{"compound": "AuCu3Hg4", "space_group": "P4/mmm", "method": "HSE06", "remark": "doubtful: it includes the strain energy of another functional's geometry", "ΔH_f [eV/atom]": 0.1}
{"compound": "Ga3 Rh1 Y2", "space_group": "Cm", "method": "r²SCAN", "ΔH_f [eV/atom]": -0.8}
{"compound": "Al2 Ni1", "space_group": "P6̄2m", "system": "same cell size and shape as IrAl₂", "method": "PBEsol", "ρ(300 K) [μΩ cm]": 23}
{"compound": "Ag4 Sb2 Sr1", "space_group": "R3̄m", "system": "uniaxial [112̄0] strain of +1%", "method": "HSE06", "atomic volume [Å³/atom]": 24, "expt.": "unstrained Ag4 Sb2 Sr1 (R-3m): volume 23.19 Å³/atom (295 K, diffraction)"}
{"compound": "Ba1 Ga2 Se2 Te2", "space_group": "Cccm", "method": "LDA", "ΔH_f [eV/atom]": -0.9}
{"compound": "C1 Cs4 N4 Si1", "space_group": "C2/m", "method": "HSE06", "calculated minimum direct band gap [eV]": 2.291}
{"compound": "Al1 Ru3 Ta2", "space_group": "P4/mmm", "method": "PBEsol", "bulk modulus [GPa]": 254}
{"compound": "PdAu2InSb", "space_group": "P3m1", "method": "PBEsol", "remark": "doubtful: the cell is unstable against strain in DFT", "C11 [GPa]": 118.7, "C12 [GPa]": 118.8, "C13 [GPa]": 100.6, "C33 [GPa]": 84.55, "C44 [GPa]": 23.80}
{"compound": "Ge1 Mg1 Te2", "space_group": "R3̄m", "method": "revPBE0", "calculated electronic band gap [eV]": 1.2}
{"compound": "Al2 As1 In3 N4", "space_group": "R3m", "system": "(101̄0) in-plane biaxial strain of -1%", "method": "HSE06", "electronic density of states near the Fermi level (within about 0.2 eV) [states/eV per atom]": 0.047, "strain energy [meV atom⁻¹]": 2.090, "average in-plane stress (σ_xx + σ_yy)/2 (tensile > 0) [GPa]": -2.239}
{"compound": "GdCo2Si2", "space_group": "I4/mmm", "method": "PBEsol+U", "magnetic moment [Bohr magnetons per atom]": 0.0}
{"compound": "Ru2 Ta1 W3", "space_group": "Cmmm", "method": "rVV10", "electronic density of states near the Fermi level (within about 0.2 eV) [states/eV per atom]": 1.048}
{"compound": "Li1 Nb1 O6 Te1", "space_group": "R3", "method": "PBEsol", "C13 [GPa]": 78.67, "C33 [GPa]": 256.6, "C44 [GPa]": 122.0, "Poisson's ratio (Hill)": 0.167, "polycrystalline longitudinal sound velocity [km/s]": 6.750, "v_t (polycrystal) [km/s]": 4.268}
{"compound": "C1 Ge1", "space_group": "P6̄m2", "system": "(0001) in-plane biaxial strain of -3%", "method": "LDA", "strain energy [meV atom⁻¹]": 38.25, "average in-plane stress (σ_xx + σ_yy)/2 (tensile > 0) [GPa]": -17.45}
{"compound": "Ca1 Cl1 I1", "space_group": "C2/m", "system": "+3% axial strain along [001] at fixed cross-section", "method": "r²SCAN+D3(BJ)", "lowest optical-branch frequency at the BZ center (negative for an imaginary mode) [cm⁻¹]": 42.94}
{"compound": "S2 Se4 Sn2 V1", "space_group": "P3m1", "method": "HSE06", "electronic density of states near the Fermi level (within about 0.2 eV) [states/eV per atom]": 0.272, "spin polarisation of the electronic states near the Fermi level [%]": 48.13, "max. atomic spin moment m_s [Bohr magnetons]": 1.856}